According to r2SCAN+D3(BJ), La2PbI2 (space group R-3m) (-1% biaxial strain in the (001) plane) has a volume of 40.2 Å³ per atom. According to DFT-PBEsol, trigonal HfZr3Ti3In (space group P3m1, trigonal) has a volume of 19.9 Å³ per atom. According to HSE06+D3, orthorhombic TiCl2 (space group Fmm2, orthorhombic) (-0.5% biaxial strain in the (010) plane) has a volume of 19.0 Å³ per atom. At the PET-MAD-S 1.6 (machine-learned potential) level, hexagonal NaInPH (space group P6_3mc, hexagonal) shows a volume of 20.1 Å³ per atom. At the DFT (r2SCAN) level, Y4N3 (space group R-3m) (at 4 GPa) shows a volume of 16.8 Å³ per atom. According to hybrid DFT (HSE06), monoclinic Ga4Al3InAs6Sb2 (space group Cm, monoclinic) (+1.2% uniaxial strain along [100]) has a volume of 25.2 Å³ per atom. According to PBE+U, monoclinic Pt3CoO4 (space group Cc, monoclinic) has a volume of 12.2 Å³ per atom. According to MACE-MPA-0 (machine-learned potential), Ti4AlN3 MAX phase (+2.4% biaxial strain in the (0001) plane) has a volume of 11.7 Å³ per atom. Experiment gives unstrained Ti4AlN3 (P63/mmc) a volume of 11.33 Å³/atom (diffraction).